DFT results

crystal, symmetry, case, theory, remark, result, expt.
ordered MoSe0.5Te1.5, P3m1, (0001)-plane biaxial strain: -0.5%, HSE, -, computed lowest direct bandgap 1.298 eV, -
C15 ThRu2, -, -, GGA-PBEsol, "doubtful: the average over energy may be far from the value at the Fermi level itself, and can even change the other way", mean density of states in a window of roughly ±0.2 eV centred on EF 1.199 states/eV per atom, -
Pb5C2Ge2Sn, R3m, -, r²SCAN, -, mean density of states in a window of roughly ±0.2 eV centred on EF 0.375 states/eV per atom, -
B2 cesium bromide, -, at 1 GPa, PBEsol+D3, -, hole effective mass (harmonic mean over directions) 0.937 m0, -
ordered ZnSe0.4Te0.6, I-4m2, -, Stillinger-Weber (force field), without LO-TO splitting, highest Γ-point phonon frequency 310 1/cm, -
6H-zinc sulfide, P6_3mc, -, Stillinger-Weber (force field), without LO-TO splitting, highest Γ-point phonon frequency 474 1/cm, ZnS (F-43m): highest zone-centre phonon = 276.9 cm⁻¹ (inelastic neutron scattering at room temperature)
InAl2F9, P4/mmm, -, GGA-PBEsol, -, electron effective mass 0.65 m0, -
LuNi4P2, P4_2/mnm, (100)-plane biaxial strain: -0.75%, r²SCAN, -, mean density of states in a window of roughly ±0.4 eV centred on EF 0.652 states/eV per atom; ΔE vs. the undeformed cell 1.276 meV/atom; mean in-plane stress σ∥ (positive = tensile) -2.185 GPa, -
β-SnSe, Cmcm, -0.8% uniaxial strain along [001], rev-vdW-DF2, -, ΔE vs. the undeformed cell 0.305 meV/atom; uniaxial stress σ (positive in tension) -0.442 GPa, -
SrY2CoO5, Immm, spins ferromagnetic, revPBE, -, computed band gap 0.00 eV, -
Mn3CuZn4, Im-3m, -, GGA-PBEsol, -, V/N 12.7 A^3/atom, -
ordered InAs0.5Sb0.5, C222, -0.5% uniaxial deformation along [100], GGA-PBEsol, -, mean density of states in a window of roughly ±0.2 eV centred on EF 0.399 states/eV per atom; ΔE vs. the undeformed cell 0.132 meV/atom; uniaxial stress σ (positive in tension) -0.323 GPa, -
Fe2CoGa, Fm-3m, -, r²SCAN, -, computed band gap 0.00 eV, -
ordered Cd0.5Zn0.5Br2, -, two-dimensional (2D) nanosheet, MACE-MPA-0 (machine-learned potential), -, average in-plane Young's modulus of the sheet 17.42 N/m, -
HfFe2InSb, I4mm, -, GGA-PBE, -, E_form 0.18 eV atom⁻¹, -
Hf2SnSiO8, I-4m2, -, GGA-PBEsol, -, V/N 12.0 A^3/atom, -
KLiMoCl6, F-43m, -, GGA-PBEsol, -, ρ 2.683 g/cm3; mean nearest-neighbour (NN) spacing 2.587 Å; lattice parameter a 9.576 Å; average nearest-neighbor distance at the 6-coordinate Mo site 2.358 Å, -
MoSeS, P-6m2, -, PBE+D3(BJ), -, computed band gap 0.42 eV, "MoSeS (P3m1): optical gap = 1.78 eV (film, 1 layer, 0 K, photoluminescence of the neutral exciton)"
carbon, -, "two-dimensional (2D) nanosheet, biaxial strain ε∥ = +2.4%", HSE, -, computed band gap 0.00 eV, -
HfSnSe4, P2/m, at 4 GPa, PBE+D3(BJ), -, V/N 23.0 A^3/atom, -
Fe2PtPdNi8, P2/m, (001)-plane biaxial strain: +3%, EAM (force field), -, V/N 11.9 A^3/atom, -
magnesium phosphide, Pn-3m, -, GGA-PBE, doubtful, one-third of the trace of the high-frequency dielectric tensor 8.131; static refractive index n(0) averaged over directions 2.852, -
W2Mo2S3Te5, Pm, "-3.6% (001) biaxial strain, out-of-plane dimension fixed", PBE0@PBE, -, computed band gap 1.21 eV, -
AgSn3, Pm-3m, +1.5% shear strain between [001] and [110], GGA-PBEsol, doubtful, mean density of states in a window of roughly ±0.2 eV centred on EF 0.385 states/eV per atom, -
Fe2NCl, P3m1, -, GGA-PBEsol, -, net magnetic moment μ 1.08 μB/atom, -
RuCo3GeSi3, R3, -, GGA-PBEsol, -, E_form -0.56 eV atom⁻¹, -
Hf2Au, I4/mmm, "under uniaxial strain of -2.25% in the [100] direction, other dimensions fixed", revTPSS, -, mean density of states in a window of roughly ±0.2 eV centred on EF 0.345 states/eV per atom; average vF 5.224 10⁵ m/s; ΔE vs. the undeformed cell 7.376 meV/atom; uniaxial stress σ (positive in tension) -5.475 GPa, -
NaCo4Sb12, Im-3, -, PET-OMat-S (machine-learned potential), -, polycrystalline longitudinal sound velocity 4.430 km s⁻¹; transverse wave speed cT in a polycrystalline solid 2.572 km s⁻¹; Debye temperature from elastic constants 300.1 K, -
KBiPb2O6, I-42m, -, GGA-PBEsol, -, E_form -1.07 eV atom⁻¹, -
YCuTi2O6, Pmn2_1, -, HSE, -, computed lowest direct bandgap 2.076 eV, -
Nd2Ni3Si2, P21/c, -, GGA-PBE, -, lattice parameter a 6.789 Å; b lattice parameter 6.167 Å; unit-cell parameter c 12.02 Å; conventional unit-cell parameter β 90.70 deg, -
Nb3V3S8, Pm, -, MACE-MPA-0 (machine-learned potential), -, frequency of the lowest Γ-point optical mode (negative values denote imaginary frequencies) 71.21 1/cm, -